Computed values

r2SCAN+rVV10 predicts that Ag$_{8}$Hg$_{7}$CrSb$_{8}$Se$_{16}$ (P1) has a compression modulus of 21 GPa.
In the lab, Sr3(PO4)2 (R-3m) shows a bulk modulus of 89.5 GPa (powder, room-temperature synchrotron XRD in multianvil press to 20 GPa). r2SCAN+rVV10 gives alpha-Sr3(PO4)2 (R-3m) a compression modulus of 103 GPa.
DFT-r2SCAN predicts that ScMn$_{6}$GaSn$_{5}$ (P-6m2) has a compression modulus of 68 GPa.
In the lab, GaN (P63mc) shows a bulk modulus of 210 GPa (isotropic average of measured elastic constants). DFT-r2SCAN gives gallium mononitride (GaN) a compression modulus of 197 GPa.